Within PET-OMat-S (machine-learned potential), L10 PdHg is found to have a bulk modulus B0 of 113 GPa.
Within SevenNet-l3i5 (machine-learned potential), ScYN2 [P4/mmm] (on the lattice of ScInN2) is found to have a bulk modulus B0 of 245 GPa.
Within MACE-MPA-0 (machine-learned potential), Sr3Ru2O5Br2 [I4/mmm, #139] is found to have a bulk modulus B0 of 64 GPa.
Within GGA-PBEsol, B2 RuAl [Pm-3m] is found to have a bulk modulus B0 of 217 GPa. In the lab, it shows a bulk modulus of 208 GPa (polycrystal, experimental column of Table 8).
Within PET-OMat-S (machine-learned potential), InGa2As2Sb [Imm2] is found to have a bulk modulus B0 of 49 GPa.
Within optB88-vdW, GaSb-I is found to have a bulk modulus B0 of 43 GPa. In experiments on GaSb (F-43m), the bulk modulus is 56 GPa (polycrystal, 298 K).
1T-VS2 [P-3m1, #164] (on the lattice of TiS2) was studied in rev-vdW-DF2, where its bulk modulus B0 equals 23 GPa.
3R graphite (C) (started as C2/m) was studied in r2SCAN+rVV10, where its bulk modulus B0 equals 166 GPa. In the lab, C (diamond, Fd-3m) shows a bulk modulus of 442 GPa.
In3Ga2AlN6 [P3m1, #156] was studied in PET-OMat-S (machine-learned potential), where its bulk modulus B0 equals 141 GPa.
Within PET-OMAD-S+D3(BJ) (machine-learned potential), ScGa2AlN4 [Pm] is found to have a bulk modulus B0 of 178 GPa.
TiNiAl2 [Fm-3m, #225] was studied in MACE-MPA-0 (machine-learned potential), where its bulk modulus B0 equals 150 GPa.
Within GGA-PBEsol, MoCo2 [Fd-3m] (on the lattice of NbCo2) is found to have a bulk modulus B0 of 217 GPa.
Within PET-OMAD-S (machine-learned potential), Sc4In3N7 [R-3m] (R-3m order with 43% unlike pairs) is found to have a bulk modulus B0 of 187 GPa.
La2NiSiO6 [P4/mmm, #123] was studied in MACE-MPA-0 (machine-learned potential) (remark: not the ground state), where its bulk modulus B0 equals 188 GPa.
Sc2InN3 [I4/mmm, #139] was studied in PET-OMAD-S (machine-learned potential), where its bulk modulus B0 equals 191 GPa.
Within MACE-MPA-0 (machine-learned potential), Rb2KVO8 [I-42m, #121] is found to have a bulk modulus B0 of 33 GPa.